At the GFN1-xTB (tight binding) level, B6N5P [P-6m2, #187] (remark: without LO-TO splitting) shows a highest zone-center phonon of 2021 cm⁻¹.
At the DFT-PBEsol level, Y3Sc2InP6 [P3m1, #156] shows a theoretical band gap of 0.00 eV.
In the lab, Tl3SbS3 (R3m) shows a hole mass of 0.196 m_e (light holes, 10 K, from exciton line shapes in wavelength-modulated reflection). At the WC level, Tl3SbS3 [R3m, #160] shows a hole mass (harmonic mean over directions) of 0.337 m_e.
At the DFT (LDA) level, Pb4S3Se [R-3m] (-2.4% uniaxial strain along [0001], other dimensions held) (remark: without LO-TO splitting) shows a highest zone-center phonon of 240 cm⁻¹.
According to PBE0@PBE, Y2WO6 [Ccce, #68] has a theoretical band gap of 5.20 eV.
At the PBEsol+D3(BJ) level, Sb2STe2 [R3m, #160] shows a bulk modulus of 54 GPa.
At the rSCAN level, a 2D sheet of VSSe (+1% biaxial strain in its plane) (remark: doubtful) shows a work function of 5.37 eV.
According to PBE+D3, NaInCl4 [C2/m] has a formation energy of -1.50 eV per atom.
Experimentally, RbCl (Fm-3m) has an electronic permittivity of 2.19 (NaCl structure, square of refractive index) and a refractive index of 1.493 (β, at 589 nm). At the r2SCAN+D4 level, B1 RbCl shows a mean electronic relative permittivity of 2.255, a long-wavelength refractive index (mean over directions) of 1.502 and a birefringence (extraordinary less ordinary index) of 0.000.
According to DFT-PBE, ordered In0.5Al0.125Ga0.375P0.75As0.25 [Pm, #6] (-0.8% biaxial strain in the (001) plane) has a theoretical smallest direct gap of 0.173 eV.
At the DFT-PBEsol level, Be3MgS3Se [R3m] shows an elastic Debye temperature of 472.4 K.
At the DFT-PBE level, AlCu [R-3m, #166] (+2.4% biaxial strain in the (10-10) plane) shows a density of states within about 0.2 eV of the Fermi level of 0.328 states/eV per atom, an energy relative to the unstrained cell of 7.324 meV/atom and a mean in-plane stress, positive in tension of 3.757 GPa.
At the PBE+D4 level, ordered In0.5Ga0.5S0.25Se0.75 [P3m1, #156] (-1% biaxial strain in the (0001) plane) shows an energy relative to the unstrained cell of 1.619 meV/atom and a mean in-plane stress, positive in tension of -1.034 GPa.
According to HSE03, a 2D sheet of ordered W0.5Mo0.5Te2 (+2.4% biaxial strain in its plane) has an ionization energy of 5.11 eV.
At the DFT-HSE06 level, ScTaO4 [P-4m2, #115] shows a theoretical band gap of 4.06 eV.
At the PBE0@PBE level, W2TeO9 [Cmmm] (+1.5% shear strain between [001] and [010]) shows a theoretical smallest direct gap of 3.676 eV.